Compound & Symmetry & System & Functional & Result & experiment \\
\hline
CdTl4P4Se & R3m & +2.4% uniaxial strain along [1-100] & r2SCAN & lattice constant a 4.350 Å; lattice constant c 52.46 Å; density 6.675 g/cm³; mean distance to the nearest neighbour 2.608 Å; shortest distance from Cd to its first shell of neighbours 2.533 Å; longest distance from Cd to its first shell of neighbours 2.694 Å & - \\
TiNbSi₄ & F222 & -3.6% strain applied along the [010] axis & r2SCAN & lattice constant a 4.808 Å; lattice constant b 8.020 Å; lattice constant c 8.625 Å; density 5.055 g/cm³; mean distance to the nearest neighbour 2.535 Å; shortest distance from Nb to its first shell of neighbours 2.581 Å & - \\
SnSb₂Te₄ & R3̄m & at 4.5 GPa & r²SCAN+rVV10 & lattice constant a 4.236 Å; lattice constant c 40.13 Å; density 6.972 g/cm³; mean distance to the nearest neighbour 3.006 Å; shortest distance from Sn to its first shell of neighbours 3.060 Å; longest distance from Sn to its first shell of neighbours 3.060 Å & SnSb2Te4 (R-3m) at ambient pressure: a = 4.296, c = 41.542 Å (powder X-ray diffraction at room temperature); SnSb2Te4 (trigonal, R-3m) at ambient pressure: density 6.493 g/cm³ (calculated from lattice parameters) \\
Li₆UO₆ & R3̄m & biaxial ε_∥ = +3%, (0001) plane & r2SCAN & lattice constant a 8.619 Å; lattice constant c 7.245 Å; density 4.015 g/cm³; mean distance to the nearest neighbour 1.980 Å; shortest distance from O to its first shell of neighbours 1.969 Å; longest distance from O to its first shell of neighbours 2.106 Å & unstrained Li6UO6 (R-3m): a = 8.338, c = 7.352 Å (diffraction) \\
La₈P₄Se₂S & C2/m & -1.6% strain applied along the [010] axis & r2SCAN & lattice constant a 12.07 Å; lattice constant b 11.88 Å; lattice constant c 8.548 Å; density 5.452 g/cm³; mean distance to the nearest neighbour 2.956 Å; shortest distance from La to its first shell of neighbours 2.934 Å & - \\
Sc₃SbIn₂F₁₄ & Imm2 & at 5 GPa & r2SCAN & lattice constant a 6.586 Å; lattice constant b 8.176 Å; lattice constant c 10.64 Å; density 4.361 g/cm³; mean distance to the nearest neighbour 2.130 Å; shortest distance from F to its first shell of neighbours 1.970 Å & - \\
Ga₄B₃As₇ & R3m & biaxial ε_∥ = +2%, (0001) plane & HSE06 & lattice constant a 3.812 Å; lattice constant c 64.64 Å; density 5.117 g/cm³; mean distance to the nearest neighbour 2.228 Å; shortest distance from As to its first shell of neighbours 2.066 Å; longest distance from As to its first shell of neighbours 2.450 Å & - \\
O & P42/mnm & at 8 GPa & HSE06+D3 & lattice constant a 3.958 Å; lattice constant c 3.066 Å; density 2.213 g/cm³; mean distance to the nearest neighbour 1.204 Å; shortest distance from O to its first shell of neighbours 1.204 Å; longest distance from O to its first shell of neighbours 1.204 Å & O2 (solid, Pm-3n) at ambient pressure: density 1.359 g/cm³ (54.36 K, solid at melting point) \\
ScBi₃Sb₂Te₉ & P3m1 & +0.5% strain applied along the [112̄0] axis & HSE06+D3 & lattice constant a 4.298 Å; lattice constant c 30.93 Å; density 6.907 g/cm³; mean distance to the nearest neighbour 3.015 Å; shortest distance from Te to its first shell of neighbours 2.869 Å; longest distance from Te to its first shell of neighbours 3.287 Å & - \\
Mg₂PbZnTe₄ & Pm & +1% strain applied along the [100] axis & r2SCAN & lattice constant a 7.690 Å; lattice constant b 4.518 Å; lattice constant c 8.714 Å; density 5.036 g/cm³; mean distance to the nearest neighbour 2.757 Å; shortest distance from Mg to its first shell of neighbours 2.785 Å & - \\
Ru₃CoCu₆Al₂ & Cm & - & r2SCAN & lattice constant a 13.43 Å; lattice constant b 4.034 Å; lattice constant c 6.164 Å; density 8.890 g/cm³; mean distance to the nearest neighbour 2.478 Å; β of the conventional cell 116.9 ° & - \\
Sr2Cu2O5 & Pbam & -2% uniaxial strain along [001] & r2SCAN & lattice constant a 5.513 Å; lattice constant b 10.98 Å; lattice constant c 3.629 Å; density 5.781 g/cm³; mean distance to the nearest neighbour 2.018 Å; shortest distance from O to its first shell of neighbours 1.847 Å & Sr2Cu2O5 (Pbam): a = 5.424, b = 10.837, c = 3.731 Å (powder X-ray diffraction, on the paper's own axes) \\